{"formula": "orthorhombic strontium calcium palladium oxide SrCaPd2O6", "sg": "Amm2", "case": "-0.8% [010] uniaxial strain", "xc": "hybrid DFT (HSE06)", "calculated smallest direct gap [eV]": 2.218}
{"formula": "trigonal Sn3Hf2S4Se6", "sg": "P3m1", "xc": "B3LYP", "calculated smallest direct gap [eV]": 2.164}
{"formula": "monoclinic NbOBrI2", "sg": "C2/m", "xc": "DD-PBE0", "calculated smallest direct gap [eV]": 1.546}
{"formula": "orthorhombic lithium metasilicate (Li2SiO3)", "sg": "Cmc21", "case": "+3.6% [010] uniaxial strain, lateral dimensions fixed", "xc": "AM05", "calculated smallest direct gap [eV]": 5.300}
{"formula": "trigonal VSrAsO6", "sg": "P312", "xc": "hybrid DFT (HSE06)", "calculated smallest direct gap [eV]": 3.280}
{"formula": "monoclinic In2Ag2STe3", "sg": "C2", "case": "under 3 GPa pressure", "xc": "TASK", "calculated smallest direct gap [eV]": 1.310}
{"formula": "rhombohedral Mo3S5Se", "sg": "R3", "xc": "hybrid DFT (HSE06)", "calculated smallest direct gap [eV]": 1.166}
{"formula": "Zr2TiS3Se3", "sg": "R3", "case": "-0.5% uniaxial strain along [11-20]", "xc": "HSE06+D3", "calculated smallest direct gap [eV]": 1.481, "energy relative to the unstrained cell [meV/atom]": 0.268, "uniaxial stress, positive in tension [GPa]": -0.602}
{"formula": "monoclinic Al2TeS4", "sg": "C2/m", "xc": "r2SCAN+D3(BJ)", "calculated smallest direct gap [eV]": 2.067}
{"formula": "Cs2HAuBr6", "sg": "I4/mmm", "xc": "r2SCAN+D3(BJ)", "calculated smallest direct gap [eV]": 1.558}
{"formula": "trigonal Be2Cd6Se5Te3", "sg": "P3m1", "xc": "hybrid DFT (HSE06)", "calculated smallest direct gap [eV]": 0.943}
{"formula": "triclinic Mo2O2ICl7", "sg": "P1", "case": "(100)-plane biaxial strain: +1.5%", "xc": "rSCAN", "calculated smallest direct gap [eV]": 0.774}
{"formula": "orthorhombic Al2In3B3P8", "sg": "P222", "case": "+2% (010) biaxial strain, out-of-plane dimension fixed", "xc": "hybrid DFT (HSE06)", "calculated smallest direct gap [eV]": 1.432}
{"formula": "triclinic C10H12P2O4", "sg": "P-1", "xc": "HSE06+D3", "calculated smallest direct gap [eV]": 4.896}
{"formula": "rhombohedral cadmium tin bromide CdSnBr6", "sg": "R-3", "xc": "hybrid DFT (HSE06)", "calculated smallest direct gap [eV]": 1.972}
{"formula": "triclinic Al4Cd4CaSrN8", "sg": "P1", "xc": "SOGGA11", "calculated smallest direct gap [eV]": 1.096}
{"formula": "rhombohedral scandium iridium oxide Sc3IrO6", "sg": "R-3", "xc": "evGW0@r2SCAN", "calculated smallest direct gap [eV]": 4.214}
{"formula": "paraelectric lithium tantalate", "case": "[0001], [1-100] shear strain component = +6.75%", "xc": "HSE12s", "calculated smallest direct gap [eV]": 4.938, "experiment": "unstrained LiTaO3 (R3c): smallest direct gap 4.9 eV (298 K)"}
{"formula": "monoclinic C2H4N2O2", "sg": "P21/c", "xc": "MN12-SX", "calculated smallest direct gap [eV]": 4.844}
{"formula": "cubic silicon tetrachloride (SiCl4)", "sg": "I-43m", "xc": "DD-r2SCANH", "calculated smallest direct gap [eV]": 10.75}
{"formula": "monoclinic C8H10N2", "sg": "P21/c", "case": "under 6 GPa pressure", "xc": "HISS", "calculated smallest direct gap [eV]": 7.634, "hole mass (harmonic mean over directions) [m_e]": 1.169}
{"formula": "monoclinic barium lead gallium oxide BaPbGa4O8", "sg": "Pm", "xc": "DFT (LDA)", "calculated smallest direct gap [eV]": 3.251}
{"formula": "trigonal Al2In4P3As3", "sg": "P3m1", "xc": "hybrid DFT (HSE06)", "calculated smallest direct gap [eV]": 1.357, "hole mass (harmonic mean over directions) [m_e]": 0.192}
{"formula": "tetragonal manganese silicide Mn4Si7", "sg": "P-4c2", "case": "+0.8% [001] uniaxial strain", "xc": "hybrid DFT (HSE06)", "calculated smallest direct gap [eV]": 1.474, "experiment": "Mn4Si7 (P-4c2): smallest direct gap 0.9 eV (film, optical absorption)"}